First-principles data

formula  symmetry  case  theory  remark  calculated band gap E_g [eV]  measured
Mg3V2O8 (0001)  R-3m  film 13.7 angstroms in thickness  TASK  -  1.73  bulk Mg3V2O8 (Cmce): optical gap = 3.85 eV (fundamental absorption boundary, optical absorption)
LaPtGe3 (100)  I4mm  film 4.5 angstroms in thickness  HISS  -  0.00  -
TiMoAl2 (010)  Imm2  film 8.4 angstroms in thickness  HSE03  -  0.00  -
Ru2Ni3Pt5Pd2  Imm2  -  HSE06 hybrid DFT  -  0.00  -
CaBi2O4  R-3m  isolated sheet, layer count 1  mBEEF  -  3.27  -
Ba2InO3F (100)  P4/nmm  film 10.4 angstroms in thickness  sX-LDA  -  2.54  bulk Ba2InO3F (P4/nmm): band gap = 4.28 eV (powder, diffuse reflectance)
ZrAuIn (11-20)  P63mc  film 4.6 angstroms in thickness  HSE06 hybrid DFT  -  0.00  -
Y5Cu4Al (101)  P4/mmm  film 10.1 angstroms in thickness  optB88-vdW  -  0.00  -
Sr2CdBi2  Cmc21  -  HSE06 hybrid DFT  -  0.45  -
Co4PtAl5 (110)  P4/mmm  film 4.0 angstroms in thickness  HSE06 hybrid DFT  -  0.00  -
Mn3PtS8  R-3m  -  HISS  -  0.35  -
GaAlTe3 (010)  Cc  film 18.9 angstroms in thickness  HSE06 hybrid DFT  -  1.35  -
Au2ZnAl2 (010)  Pmmn  film 6.5 angstroms in thickness  HSE06 hybrid DFT  -  0.00  -
TaNb9 (101)  P4/mmm  film 12.8 angstroms in thickness  HISS  -  0.00  -
Y2OIBr  C2/m  -  vdW-DF-cx  doubtful: the gap is so narrow that the bands may be crossed or inverted  0.08  -
TiV2 (10-10)  P63/mmc  film 8.7 angstroms in thickness  HSE06 hybrid DFT  -  0.00  -
Ga4Ge2SeS  I-4  -  HSE06 hybrid DFT  -  1.28  -
Sc5ZrRh4 (110)  P4/mmm  film 4.5 angstroms in thickness  HSE06 hybrid DFT  -  0.00  -
YNiAl2  Cmmm  (100) surface, 10.4 Å film  HSE06 hybrid DFT  -  0.00  -
Zr2CoGa3  -  film with its surfaces parallel to the (10-10) planes, approximately 9 Å thick, indexed in the ordered unit cell, with Sn on the outermost Ga sites  DFT (PBEsol)  -  0.00  -
In8Te2Se3S3  Cm  -  MS1  -  0.78  -
InPd4Sb3  -  film with its surfaces parallel to the (010) planes, approximately 11 Å thick, indexed in the ordered unit cell, with Bi on the outermost Sb sites  DFT (PBEsol)  -  0.00  -
RuNi4 (110)  I4/m  film 11.9 angstroms in thickness  HSE06 hybrid DFT  -  0.00  -
Hf2Si  P-62m  -  r2SCAN meta-GGA  -  0.00  -